DFT results

Calculations on a substitutionally disordered alloy of Bi0.5Sb0.5O2 [#15] with HSE06 yield a computed bandgap energy of 2.19 eV.
Calculations on a substitutionally disordered alloy of (Ta0.125Nb0.875)2O5 [#15] with HSE06 yield a computed bandgap energy of 4.14 eV.
Experimentally, AgIn0.5Ga0.5Te2 (alloy, I-42d) has a band gap of 1.12 eV (film, 295 K, optical absorption edge). Calculations on a substitutionally disordered alloy of AgIn0.5Ga0.5Te2 [#122] with HSE06 yield a computed bandgap energy of 1.09 eV.
Calculations on orthorhombic Pt3ZnO6 [#65] with r2SCAN yield a computed bandgap energy of 0.55 eV.
With HSE06, we obtain for a substitutionally disordered alloy of Cd0.857Ge0.143Te [#216] a computed bandgap energy of 1.45 eV.
Calculations on BaV8O21 [P-1] with r2SCAN yield a computed bandgap energy of 1.39 eV.
Calculations on a substitutionally disordered alloy of PdSeS (25% S) [#84] with HSE06 yield a computed bandgap energy of 0.36 eV.
Calculations on tetragonal IrIn2O6 [#136] with r2SCAN yield a computed bandgap energy of 0.12 eV.
With HSE06, we obtain for a random alloy of MgTe0.756Se0.244 [F-43m] a computed bandgap energy of 3.14 eV.
With r2SCAN, we obtain for ZrNiGa [P-62m] a computed bandgap energy of 0.00 eV.
Calculations on CaNb2O4 [Pbcm] with r2SCAN yield a computed bandgap energy of 1.52 eV.
Calculations on a substitutionally disordered alloy of Pb0.733Sc0.267S [#225] with HSE06 (remark: The cell didn't keep the structure that is given, since its atoms moved up to 1.2 Å from their sites and it was strained by 10%, so its values are those of a distorted form) yield a computed bandgap energy of 0.74 eV.
Calculations on a random alloy of LiNb0.625Ta0.375O3 [R3c] with HSE06 yield a computed bandgap energy of 5.09 eV.
Calculations on cubic Mn2Ti4N [#227] with r2SCAN yield a computed bandgap energy of 0.00 eV.
In the lab, GeSe2 (amorphous) shows an optical gap of 2.25 eV. Calculations on GeSe2 [Fdd2] with r2SCAN+rVV10 yield a computed bandgap energy of 1.83 eV.
With HSE06, we obtain for a substitutionally disordered alloy of PbTeSe (74.3% Se) [#225] a computed bandgap energy of 0.80 eV.